Calculated properties

As measured, CoSi2 (Fm-3m) has a volume of 12.87 Å³/atom (diffraction). According to CHGNet 0.3.0 (machine-learned potential), fluorite-type CoSi2 has a volume of 13 Å³/atom. According to r2SCAN, CsSnTe2S (space group P1) has a shear modulus (Hill average) of 6.23 GPa, a Young's modulus (Hill average) of 16.17 GPa, a highest zone-centre vibration of the computed cell of 330.4 cm⁻¹, a Poisson's ratio (Hill average) of 0.298, a longitudinal speed of sound in a polycrystal of 2.197 km/s and a transverse speed of sound in a polycrystal of 1.177 km/s. According to SCAN+rVV10, BeZnHgTe3 (space group Cc) has a computed smallest direct gap of 1.185 eV. According to r2SCAN, CoNiZnSi (space group #216) (remark: doubtful) has a formation energy of -0.3 eV/atom. At the r²SCAN+SOC level, Ca2PtAu3 (space group #166) shows a density of states within about 0.2 eV of the Fermi level of 0.464 states/eV per atom. At the HISS level, Ta3Ir4Cu (space group #47) shows an elastic Debye temperature of 312.1 K. At the r2SCAN level, V2Pd8NiRu (space group #12) (uniaxial strain ∥ [010]: +2.4%, transverse dimensions constant) shows a lowest optical phonon at the zone centre (negative if imaginary) of -103.1 cm⁻¹. According to HSE06, KCsS (space group P63/mmc) has a computed smallest direct gap of 2.681 eV. According to PBEsol, V2IrC (space group #160) (-0.5% [11-20] uniaxial strain) has a density of states within about 0.2 eV of the Fermi level of 0.579 states/eV per atom, a mean Fermi velocity of 3.101 10⁵ m/s, an energy relative to the unstrained cell of 0.359 meV/atom and a uniaxial stress, positive in tension of -2.187 GPa. According to SevenNet-0 (machine-learned potential), ordered Zr0.25Ti0.75S2 (space group #166) (remark: doubtful: the cell and its end members may not have kept one structure) has an energy of mixing from TiS2 and ZrS2 in the Fd-3m structure of 10.83 meV/atom. At the PBEsol level, Nb4Au (space group Fmmm) shows a lowest optical phonon at the zone centre (negative if imaginary) of 38.17 cm⁻¹. According to DD-RSH-CAM+SOC, SrCa2SSe2 (space group #71) ((001) plane strained biaxially by -1.2%) has a computed band gap of 3.5 eV.